Ti6InAlC2 (P4/mmm) was studied in DFT-r2SCAN, where its D(E) averaged from about 0.2 eV below to about 0.2 eV above E$_{F}$ equals 0.594 states/eV per atom. CaCl2-type CaBr2 (Pnnm) (-1% uniaxial strain along [010]) was studied in GLLB-SC, where its directionally averaged hole effective mass (harmonic mean) equals 1.031 m_e. Within DFT (LDA), anatase hafnium oxide is found to have a V/N of 13.5 Å³ per atom. As measured, HfO2 (P21/c) has a volume of 11.53 Å³/atom (diffraction). Within DFT-PBEsol, tetragonal tin iron tantalum oxide Sn$_{2}$FeTaO$_{6}$ (P4/mmm) is found to have an E$_{form}$ of -1.71 eV per atom. orthorhombic iridium platinum silicide IrPtSi$_{2}$ (Pmc2$_{1}$) (under +5.4% shear between [010] and [100]) was studied in DFT-PBEsol, where its D(E) averaged from about 0.2 eV below to about 0.2 eV above E$_{F}$ equals 0.151 states/eV per atom, its E$_{strained}$ − E$_{unstrained}$ equals 14.85 meV atom⁻¹ and its shear stress equals 6.062 GPa. cubic SrSnO3 (Pm-3m) (+2% uniaxial strain along [001], other dimensions held) was studied in GW (G₀W₀@PBE), where its theoretical E$_{g}$ equals 2.05 eV. Experimentally, SrSnO3 (Pnma) has an optical gap of 3.88 eV (298 K, direct allowed, undoped sample, UV-visible absorption). rutile vanadium dioxide (P4$_{2}$/mnm) was studied in DFT-PBEsol, where its magnetic moment per atom equals 0.33 Bohr magnetons per atom. orthorhombic palladium ruthenium platinum silicide Pd$_{3}$Ru$_{2}$PtSi$_{3}$ (Amm2) (ε$_{biax}$ = +2% in the (001) plane) was studied in DFT-PBEsol, where its V/N equals 14.1 Å³ per atom. Within DFT-PBEsol, Ni3Cu3Al2 (P-4m2) (-1.5% biaxial strain in the (110) plane, other dimensions held) is found to have a D(E) averaged from about 0.2 eV below to about 0.2 eV above E$_{F}$ of 0.328 states/eV per atom and an average in-plane stress (tensile positive) of -6.760 GPa. HfSi (Cmmm) was studied in DFT-PBEsol, where its V/N equals 17.1 Å³ per atom. Experimentally, HfSi (Pnma) has a volume of 16.97 Å³/atom (diffraction). NiRu2Co (P-6m2) was studied in MACE-MPA-0 (machine-learned potential), where its wavenumber of the lowest-lying optical phonon at the Brillouin zone centre (negative if imaginary) equals 106.6 1/cm. Within DFT-HSE06, wurtzite SiGe (ε$_{biax}$ = +2% in the (0001) plane) is found to have a theoretical minimum direct energy gap of 0.745 eV. hexagonal titanium cobalt silicide TiCoSi (P$\bar{6}$2m) was studied in SevenNet-0 (machine-learned potential) (remark: without LO-TO splitting), where its ω$_{max}$(Γ) equals 396 1/cm. Within PW91, tetragonal lithium strontium nitride LiSrN (P4$_{2}$/mmc) is found to have a theoretical minimum direct energy gap of 0.841 eV. Within DFT (LDA), NaGaTe2 (I4/mcm) (with the lattice vectors of NaInTe2) is found to have a c$_{11}$ of 23.05 GPa, a c$_{12}$ of 24.05 GPa, a c$_{13}$ of 2.21 GPa, a c$_{33}$ of 64.90 GPa and a c$_{44}$ of 3.78 GPa. Within rev-vdW-DF2, trigonal CdSiSbCl (P3m1) is found to have a theoretical E$_{g}$ of 0.00 eV. trigonal MgAl$_{2}$SiO$_{6}$ (P$\bar{3}$m1) (ε$_{biax}$ = -3% in the (0001) plane) was studied in PBE+D3(BJ), where its length of lattice vector a equals 2.815 Å, its c-axis lattice parameter equals 14.19 Å, its ρ$_{calc}$ equals 3.450 g/cc, its ⟨d$_{NN}$⟩ equals 1.782 Å, its smallest first-neighbour distance of aluminum equals 1.689 Å and its largest Al–ligand distance in the first coordination shell equals 1.761 Å. CdMnBi2 (P4/nmm) was studied in DFT-PBE, where its magnetic moment per atom equals 0.00 Bohr magnetons per atom. rhombohedral SnGeTe$_{2}$ (R$\bar{3}$m) was studied in HSE03, where its theoretical E$_{g}$ equals 0.40 eV. Within DFT-PBE, rutile tungsten dioxide (P4$_{2}$/mnm) is found to have a ρ$_{calc}$ of 10.55 g/cc, a ⟨d$_{NN}$⟩ of 1.984 Å, a length of lattice vector a of 5.005 Å, a c-axis lattice parameter of 2.711 Å and an average nearest-neighbor distance at the 6-coordinate W site of 2.037 Å. Experiment gives WO2 (δ, P21/c) a density of 10.82 g/cm³ (theoretical (X-ray) density). Within DFT-PBE, tetragonal cadmium zinc sulfide Cd$_{2}$ZnS$_{3}$ (I$\bar{4}$m2) (ε$_{biax}$ = -3% in the (001) plane) is found to have a length of lattice vector a of 3.931 Å, a c-axis lattice parameter of 18.09 Å, a ρ$_{calc}$ of 4.592 g/cc, a ⟨d$_{NN}$⟩ of 2.450 Å, a smallest first-neighbour distance of cadmium of 2.533 Å and a largest Cd–ligand distance in the first coordination shell of 2.538 Å. A sheet of AlN was studied in DFT (LDA), where its electron affinity equals 2.60 eV. orthorhombic LuZnSn intermetallic (Ima2) was studied in DFT-PBEsol, where its E$_{form}$ equals -0.43 eV per atom. Within DFT-PBE, trigonal indium gallium aluminum nitride In$_{2}$GaAlN$_{4}$ (P3m1) (P = 3 GPa) (remark: without LO-TO splitting) is found to have an ω$_{max}$(Γ) of 760 1/cm.